DFT results

When Zn2Cd2Se3Te (C2, no. 5) is calculated with HSE06, the calculated band-gap energy is 1.7 eV.
When TaNb2C3 (Immm, no. 71) is calculated with HSE06, the calculated band-gap energy is 0.0 eV.
We ran GW (G0W0 from PBEsol) on stannite-type CdCu2SiTe4 (under biaxial strain of +1.5% in the (001) plane) and found that its calculated band-gap energy is 0.8 eV.
We ran PBEsol on Y2Si3 (Fdd2, no. 43) and found that its calculated band-gap energy is 0.0 eV.
When CuIrHf (Cmcm, no. 63) is calculated with rVV10, the calculated band-gap energy is 0.0 eV.
When infinite-layer CuCaO2 (+3% (100) biaxial strain, out-of-plane dimension fixed) is calculated with PBEsol+DMFT, the calculated band-gap energy is 0.0 eV. Experiment gives unstrained CuCaO2 (P4/mmm) a band gap of 1.5 eV.
We ran r2SCAN on zirconium germanate (Cmmm, no. 65) and found that its calculated band-gap energy is 1.9 eV.
When L12 MnNi3 (Pm-3m) (+2% uniaxial strain along [001]) is calculated with PBEsol+DMFT, the calculated band-gap energy is 0.0 eV. Measurements on unstrained MnNi3 (ordered fcc, Pm-3m) find a band gap of 0 eV (metallic, no gap).
We ran GW (G0W0 from HSE06) on SiGe (P-3m1, no. 164) and found that its calculated band-gap energy is 0.9 eV. When Si0.5Ge0.5 (alloy, amorphous) is measured, the optical gap is 1.45 eV (film, hydrogenated a-Si,Ge:H, about 50 at.% Ge, glow discharge, Tauc plot).
When InAlAc2Te4 (Pm, no. 6) is calculated with HSE06, the calculated band-gap energy is 1.5 eV.
We ran r2SCAN+SOC on TiV4W (F-43m) and found that its calculated band-gap energy is 0.0 eV.
When ZrPd5 (Cmmm) is calculated with AM05, the calculated band-gap energy is 0.0 eV.
We ran r2SCAN on Al4NSb3 (I-42m, no. 121) (uniaxial strain ∥ [110]: +4.5%, transverse dimensions constant) and found that its calculated band-gap energy is 0.2 eV.
We ran HSE06 on palladium diarsenide (C2/c, no. 15) and found that its calculated band-gap energy is 0.8 eV.
We ran HSE06 on HfY2MgO6 (R-3, no. 148) and found that its calculated band-gap energy is 6.2 eV.
When Sb2O2Se (I4/mmm, no. 139) is calculated with PBE0, the calculated band-gap energy is 1.1 eV.
We ran DD-r2SCANH+SOC on Tl2Li2STe3 (C2, no. 5) (under biaxial strain of -1% in the (001) plane) and found that its calculated band-gap energy is 1.4 eV.
We ran HSE06 on AgAuCl6 (R-3, no. 148) (under biaxial strain of -1% in the (0001) plane) and found that its calculated band-gap energy is 1.6 eV.
We ran RS-DDH on AlBN2 (Pm, no. 6) and found that its calculated band-gap energy is 3.3 eV.
When SrKTlO2 (C2/m) is calculated with HSE12, the calculated band-gap energy is 3.0 eV.
When 2H-copper aluminum oxide (uniaxial strain ∥ [1-100]: -4.5%, transverse dimensions constant) is calculated with HSE06, the calculated band-gap energy is 3.6 eV.
We ran vdW-DF-cx on AgCl3 (R-3m) (remark: doubtful: it relaxed to a cell whose proportions differ from the given one's by over 8%) and found that its calculated band-gap energy is 0.3 eV.
We ran HSE06 on ZnK2Se2 (Immm, no. 71) and found that its calculated band-gap energy is 1.4 eV. Experiment gives ZnK2Se2 (Ibam) a band gap of 3.4 eV (powder, diffuse reflectance).
We ran LDA on InAl4AsPSb3 (Cm) and found that its calculated band-gap energy is 0.7 eV.
We ran HSE06 on TlPF6 (R-3m) and found that its calculated band-gap energy is 7.5 eV.
When Be2Zn3Se4Te (Imm2) is calculated with HSE06, the calculated band-gap energy is 2.5 eV.
When Si2Se2SO (C2, no. 5) is calculated with GW (G0W0 from r2SCAN), the calculated band-gap energy is 4.4 eV.
We ran LDA on Al4CdAs4Se (R3m, no. 160) (constrained to the CdAl4As4S lattice) and found that its calculated band-gap energy is 1.5 eV.
When Hg2Tl2RbCsS4 (P2, no. 3) is calculated with LDA, the calculated band-gap energy is 1.4 eV.
When ZnAg2GeS2Te2 (Fmm2, no. 42) (constrained to the Ag2ZnSnS2Te2 lattice) is calculated with r2SCAN, the calculated band-gap energy is 0.0 eV.
We ran HSE06 on Hg4S2SeTe (I-42m) and found that its calculated band-gap energy is 0.0 eV.
We ran HSE06 on G-phase Al12Mn and found that its calculated band-gap energy is 0.0 eV.